Simulation summary

triclinic KNaS$_2$O$_7$ (P1, #1) by r²SCAN => formation energy -1.75 eV/atom
triclinic NaYSi$_2$O$_4$(OH)$_4$ (P1, #1) by HSE06 => formation energy -2.25 eV/atom
orthorhombic CrCo$_2$B$_4$ (Immm, #71) by PBE => formation energy -0.40 eV/atom
TlMn2ScSe4 (P-3m1) by r²SCAN => formation energy -1.18 eV/atom
trigonal Rb$_3$NaI$_2$ (P$\bar{3}$m1, #164) by r2SCAN+rVV10 => formation energy -1.07 eV/atom
orthorhombic BaSrRu$_2$O$_6$ (Pmma, #51) by r²SCAN => formation energy -2.02 eV/atom
cubic Laves phase HfFe$_2$ by r²SCAN => formation energy -0.26 eV/atom
rhombohedral PbS (R3m, #160) by r²SCAN => formation energy -0.51 eV/atom [lab value: PbS (Fm-3m): formation enthalpy -100.4 kJ/mol (298 K)]
trigonal Sc$_5$PtP (P3m1, #156) by r²SCAN => formation energy -0.70 eV/atom
AgSH (Fdd2) by r²SCAN => formation energy -0.15 eV/atom
hexagonal CuCoI$_3$ (P6$_3$, #173) by r2SCAN+U+rVV10 => formation energy -0.13 eV/atom
triclinic Os$_3$C$_4$O$_4$Br$_8$ (P1, #1) by r2SCAN+rVV10 => formation energy -0.55 eV/atom
cubic LiOsO$_3$ (Im$\bar{3}$, #204) by r²SCAN => formation energy -1.47 eV/atom
orthorhombic CuZn (Cmmm, #65) by r²SCAN => formation energy -0.10 eV/atom [lab value: CuZn (Pm-3m): formation enthalpy -23.9 kJ/mol]
SbTeI (C2/m) by r²SCAN => formation energy -0.27 eV/atom [lab value: formation enthalpy -55.9 kJ/mol (at 298 K, by electromotive force measurements)]
rhombohedral VTcF$_6$ (R$\bar{3}$, #148) by PBE+U => formation energy -2.75 eV/atom
trigonal BaCa$_3$Se$_4$ (P$\bar{3}$m1, #164) by PBE => formation energy -2.01 eV/atom
IrNbO6Sr2 (#14) by r²SCAN => formation energy -2.62 eV/atom
NaFe(SO4)F (C2/c) by r2SCAN+U => formation energy -2.01 eV/atom
Ni2ZnGa2Bi (P-3m1) by PBE => formation energy -0.25 eV/atom
monoclinic LiPd$_2$F$_5$ (C2/c, #15) by r²SCAN => formation energy -1.73 eV/atom
orthorhombic AlOF (Pnma, #62) by r²SCAN => formation energy -3.48 eV/atom
hexagonal TaVH$_2$Se$_4$ (P$\bar{6}$m2, #187) by r2SCAN+rVV10 => formation energy -0.71 eV/atom
LiAuBr4 (C2/c) by HSE06+D3 => formation energy -0.67 eV/atom